Simulation summary

- orthorhombic Ge₂SSe (space group Pmn2₁): rVV10 V/N 23.6 A^3/atom
- tetragonal Th₂Au (space group I4/mcm): GGA-PBEsol lowest q = 0 optical phonon frequency ν_opt (minus sign if imaginary) 42.55 cm^-1
- orthorhombic Mo₂VN₃ (space group Pmn2₁): PET-OMat-S (machine-learned potential) lowest q = 0 optical phonon frequency ν_opt (minus sign if imaginary) 144.7 cm^-1
- zinc-blende BeSe (space group F-43m), +4.5% shear strain between [110] and [001]: r2SCANh computed band-gap energy 3.40 eV; vs measured: unstrained BeSe (adamantine, F-43m): band gap 4.3 eV (300 K)
- tetragonal PtGe₂ (space group I4/mmm): r²SCAN electronic density of states near the Fermi level (within about 0.2 eV) 0.529 states/eV per atom, average electron speed at the Fermi level 6.390 10⁵ m/s
- erniggliite (Tl₂As₂SnS₆), +1.5% uniaxial strain along [0001]: GGA-PBE V/N 27.3 A^3/atom; vs measured: unstrained Tl2As2SnS6 (P-3): volume 25.17 Å³/atom (diffraction)
- trigonal Ru₂RhNi (space group P3m1): PET-OMat-S (machine-learned potential) bulk modulus K 250 GPa
- orthorhombic W₂MoSi₆ (space group C222), at 8 GPa: GGA-PBE computed band-gap energy 0.00 eV
- monoclinic GaAlBN₃ (space group Cm), at 8 GPa: DFT-LDA V/N 8.8 A^3/atom
- monoclinic SnGe (space group C2/m), +2.25% biaxial strain in the (001) plane: GGA-PBEsol total DOS at the Fermi energy 0.518 states/eV per atom, energy difference ΔE with respect to the unstrained lattice 8.257 meV/atom, half-trace of the in-plane stress tensor (compression negative) 2.413 GPa
- orthorhombic FeAl₂ (space group Pmmm): GGA-PBE volumetric mass density 3.956 g cm⁻³, mean nearest-neighbour distance 2.472 Å, unit-cell parameter a 2.624 Å, unit-cell edge length b 4.186 Å, c lattice constant 4.197 Å, average of the 15 shortest interatomic distances from the Al site 3.119 Å
- rhombohedral MgZnO₂ (space group R-3m), -1% uniaxial strain along [11-20]: GGA-PBEsol (remark: without LO-TO splitting) maximum zone-center phonon frequency (no LO-TO splitting) 618 cm^-1